Calculated properties

r2SCAN+rVV10 gives Ge2SiC in No. 166 (at p = 0.5 GPa) a lattice parameter along the a axis of 3.722 Å, a unit-cell parameter c of 35.48 Å, a density ρ of 4.339 g/cm³, an average distance from each atom to its closest neighbor of 2.135 Å, a distance from germanium to the closest atom in its first coordination shell of 1.937 Å and a longest Ge–neighbour distance in the first coordination sphere of 2.369 Å.
r2SCAN gives Ag2CdZn3Ga2S8 in No. 1 (at p = 8 GPa) a lattice parameter along the a axis of 6.259 Å, a lattice constant b of 6.446 Å, a unit-cell parameter c of 7.679 Å, a density ρ of 4.933 g/cm³ and an average distance from each atom to its closest neighbor of 2.274 Å.
r2SCAN predicts that La2PdCuO6 in No. 148 has a lattice parameter along the a axis of 5.651 Å, a unit-cell parameter c of 13.23 Å, a density ρ of 7.405 g/cm³, an average distance from each atom to its closest neighbor of 2.083 Å, a distance from copper to the closest atom in its first coordination shell of 1.999 Å and a longest Cu–neighbour distance in the first coordination sphere of 1.999 Å.
r2SCAN+D3(BJ) gives PtNO2F6 in No. 65 (at p = 6 GPa) a lattice parameter along the a axis of 6.137 Å, a lattice constant b of 6.633 Å, a unit-cell parameter c of 5.362 Å, a density ρ of 5.403 g/cm³, an average distance from each atom to its closest neighbor of 1.663 Å and a distance from oxygen to the closest atom in its first coordination shell of 1.129 Å.
PBEsol gives CaZn7O12 in No. 204 a lattice parameter along the a axis of 7.426 Å, a density ρ of 5.593 g/cm³ and an average distance from each atom to its closest neighbor of 1.955 Å.
r2SCAN gives ZrSi2 in Cmcm (+2.25% uniaxial strain along [100]) a lattice parameter along the a axis of 3.771 Å, a lattice constant b of 14.77 Å, a unit-cell parameter c of 3.648 Å, a density ρ of 4.819 g/cm³, an average distance from each atom to its closest neighbor of 2.585 Å and a distance from zirconium to the closest atom in its first coordination shell of 2.738 Å. In the lab, ZrSi2 (Cmcm) shows a = 3.697, b = 14.74, c = 3.666 Å (powder, Debye-Scherrer X-ray diffraction, on the paper's own axes). In the lab, unstrained ZrSi2 (orthorhombic, Cmcm) shows a density of 4880 kg/m³.
HSE06+D3 gives C9H8BrNO2 in No. 2 (at p = 6 GPa) a lattice parameter along the a axis of 6.469 Å, a lattice constant b of 6.222 Å, a unit-cell parameter c of 9.279 Å, a density ρ of 2.298 g/cm³, an average distance from each atom to its closest neighbor of 1.179 Å and a distance from hydrogen to the closest atom in its first coordination shell of 1.073 Å. Experiment gives C9H8BrNO2 (P-1) a = 6.979, b = 7.412, c = 9.766 Å (single crystal, 296 K, single-crystal X-ray diffraction, on the paper's own axes).
r2SCAN+D3(BJ) predicts that C7H3IN4 in No. 4 (at p = 1.5 GPa) has a lattice parameter along the a axis of 4.159 Å, a lattice constant b of 6.713 Å, a unit-cell parameter c of 13.02 Å, a density ρ of 2.501 g/cm³, an average distance from each atom to its closest neighbor of 1.261 Å and a distance from hydrogen to the closest atom in its first coordination shell of 1.078 Å. In the lab, C7H3IN4 (P21) shows a = 4.325, b = 6.907, c = 13.398 Å (100 K, X-ray diffraction, on the paper's own axes).
r2SCAN gives ruthenium ((0001) biaxial strain, ε = -0.8%) a lattice parameter along the a axis of 2.685 Å, a unit-cell parameter c of 4.290 Å, a density ρ of 12.53 g/cm³, an average distance from each atom to its closest neighbor of 2.647 Å, a distance from ruthenium to the closest atom in its first coordination shell of 2.647 Å and a longest Ru–neighbour distance in the first coordination sphere of 2.685 Å. As measured, unstrained Ru (P63/mmc) has a = 2.706, c = 4.281 Å (single crystal, 293 K, X-ray diffraction). As measured, unstrained Ru (hexagonal, P63/mmc) has a density of 12.3 g/cm³ (298 K).
PBEsol gives FeCo2B in No. 62 ((100) biaxial strain, ε = +1%) a lattice parameter along the a axis of 5.126 Å, a lattice constant b of 6.550 Å, a unit-cell parameter c of 4.391 Å, a density ρ of 8.312 g/cm³, an average distance from each atom to its closest neighbor of 2.029 Å and a distance from cobalt to the closest atom in its first coordination shell of 2.014 Å.
r2SCAN predicts that HfZr2O6 in No. 164 has a lattice parameter along the a axis of 3.587 Å, a unit-cell parameter c of 8.786 Å, a density ρ of 7.751 g/cm³ and an average distance from each atom to its closest neighbor of 2.187 Å.
PBEsol gives LuTi2FeN in No. 123 (at p = 3 GPa) a lattice parameter along the a axis of 4.016 Å, a unit-cell parameter c of 4.499 Å, a density ρ of 7.795 g/cm³, an average distance from each atom to its closest neighbor of 2.222 Å and an average Lu-site bond length (2 nearest neighbors) of 2.249 Å.